Calculations on orthorhombic lanthanum tantalate with PBEsol (remark: without LO-TO splitting) yield a highest zone-center phonon frequency of 817 cm⁻¹. As measured, LaTaO4 (P21/c) has a highest zone-centre phonon of 832 cm⁻¹ (polycrystal, 97.5% dense, infrared reflectivity fit). With PBEsol, we obtain for SrAu4Ag (space group F-43m) (remark: without LO-TO splitting) a highest zone-center phonon frequency of 208 cm⁻¹. Calculations on In5Al3P8 (space group Cm) (on the lattice of In5Al3As8) with MACE-MPA-0 (machine-learned potential) (remark: without LO-TO splitting) yield a highest zone-center phonon frequency of 355 cm⁻¹. Calculations on NaZrAsO5 (space group C2/c) with PBEsol (remark: without LO-TO splitting) yield a highest zone-center phonon frequency of 896 cm⁻¹. With rVV10, we obtain for MnSnS4 (space group P2/m) (+4.5% shear deformation between [010] and [001]) (remark: without LO-TO splitting) a highest zone-center phonon frequency of 321 cm⁻¹. With PBEsol, we obtain for aluminum niobate (space group P2/c) (-1% isotropic strain within the (100) plane) (remark: without LO-TO splitting) a highest zone-center phonon frequency of 831 cm⁻¹. Calculations on CsInO2 (space group R-3m) with r²SCAN+D4 (remark: without LO-TO splitting) yield a highest zone-center phonon frequency of 466 cm⁻¹. With HSE06, we obtain for LaCuO (space group P4/nmm) (remark: without LO-TO splitting) a highest zone-center phonon frequency of 458 cm⁻¹. With SevenNet-l3i5 (machine-learned potential), we obtain for La2AgMg (space group Amm2) (in the Sr2AgMg lattice) (remark: without LO-TO splitting) a highest zone-center phonon frequency of 158 cm⁻¹. Calculations on CoPt4Ni (space group P4/mmm) with PBEsol (remark: without LO-TO splitting) yield a highest zone-center phonon frequency of 253 cm⁻¹. With PET-OMat-S (machine-learned potential), we obtain for ordered Ge0.25Si0.75 (space group C2/m) (remark: without LO-TO splitting) a highest zone-center phonon frequency of 493 cm⁻¹. Experimentally, Ge0.25Si0.75 (diamond-type random alloy, Fd-3m) has a highest zone-centre phonon of 502 cm⁻¹ (film, 300 K, Raman scattering). With PBEsol, we obtain for InGa2Al3P6 (space group P-4m2) (under 1 GPa pressure) (remark: without LO-TO splitting) a highest zone-center phonon frequency of 462 cm⁻¹.